Computed values

[RPBE] Au3Bi (100) in Pmmn, orthorhombic, 9.3 Å film: WF = 4.51 eV
[PBEsol] MnCo (11-20) in P-6m2, hexagonal, 8.5 Å film (remark: doubtful): WF = 4.48 eV
[rev-vdW-DF2] HfSnSe4 in P2/m, monoclinic, 2D sheet, 3 layers: WF = 6.03 eV
[PBE] W3Mo (010) in P2_1/m, monoclinic, 8.9 Å film: WF = 4.78 eV
[LDA] RbC8 in P6/mmm, (10-10) surface, 12.8 Å film: WF = 3.29 eV
[PBEsol] Fe (001) in Fm-3m, cubic, 8.5 Å film (remark: doubtful): WF = 4.89 eV; vs experiment: Fe (Im-3m): work function = 4.67 eV ((001) face)
[PBEsol] body-centered cubic Mo (110), 15.7 Å film: WF = 4.64 eV; vs experiment: work function = 4.95 eV ((110) face)
[LDA] Ti4Al2CN (10-10) in P-3m1, trigonal, 5.2 Å film: WF = 4.25 eV
[PBEsol] Sn, (100) slab, about 9 Å thick, with Si for the outermost Sn: WF = 4.65 eV
[r2SCAN+D3(BJ)] SnCuO2 in P4mm, tetragonal, 2D sheet, 2 layers (remark: doubtful): WF = 5.21 eV
[PBEsol] rock-salt ZrN in Fm-3m, (110) surface, 6.4 Å film: WF = 2.99 eV; vs experiment: ZrN (Fm-3m): work function = 3.9 eV
[PBE] NbO (110) in Pm-3m, cubic, 10.9 Å film: WF = 3.21 eV
[r²SCAN] C, sheet, under +2% of biaxial strain in its plane (remark: doubtful): WF = 4.45 eV
[PBE] ScTaGe4 in F222, (110) surface, 4.5 Å film: WF = 4.10 eV
[PBE] SiC (11-20) in P6_3/mmc, hexagonal, 5.7 Å film: WF = 6.16 eV; vs experiment: SiC (phase not stated): work function = 3.5 eV (apparent (Richardson) work function, thermionic emission)
[LDA] NiCu2 (111) in Fm-3m, cubic, 15.9 Å film: WF = 5.40 eV
[r²SCAN] ScB2, (11-20) slab, about 11 Å thick: WF = 3.77 eV
[vdW-DF-cx] TiRh (11-20) in R-3m, rhombohedral, 10.2 Å film: WF = 3.99 eV
[LDA] FeB-type TiSi (001), 7.4 Å film: WF = 4.01 eV
[r2SCAN+D3(BJ)] CuInAl, (110) slab, about 9 Å thick: WF = 4.53 eV
[LDA] fcc Ti (001), 12.3 Å film: WF = 4.06 eV; vs experiment: Ti (P63/mmc): work function = 4.14 eV (contact potential)
[optB86b-vdW] C54 TiSi2 in Fddd, (010) surface, 10.2 Å film: WF = 4.80 eV; vs experiment: TiSi2 (Fddd): work function = 3.95 eV
[PBE] BaSrCuO3 (010) in Imm2, orthorhombic, 4.0 Å film: WF = 2.80 eV
[r²SCAN] Ag2In in R-3m, (11-20) surface, 4.7 Å film: WF = 4.39 eV
[PBEsol] face-centered cubic Ag (001), 8.1 Å film: WF = 4.33 eV; vs experiment: work function = 4.64 eV (fcc, single crystal, (001) face)
[PBE+D3(BJ)] MnGaAlSe4 in R3m, rhombohedral, 2D sheet, 2 layers (remark: doubtful): WF = 3.68 eV
[LDA] MnP-type NiGe (001), 5.7 Å film: WF = 4.47 eV
[PBEsol] NbPt2 (010) in Immm, orthorhombic, 8.0 Å film: WF = 4.43 eV
[LDA] hcp Ru (0001) in P6_3/mmc, hexagonal, 6.4 Å film: WF = 5.35 eV; vs experiment: work function = 5.4 eV (hcp, single crystal, (0001) face)
[PBE] CoCu in P-6m2, (11-20) surface, 6.2 Å film: WF = 4.49 eV
[PBEsol] LiAg2 (0001) in P-3m1, trigonal, 6.9 Å film: WF = 4.20 eV
[WC] CsCl-type AgSc (110), 14.4 Å film: WF = 3.12 eV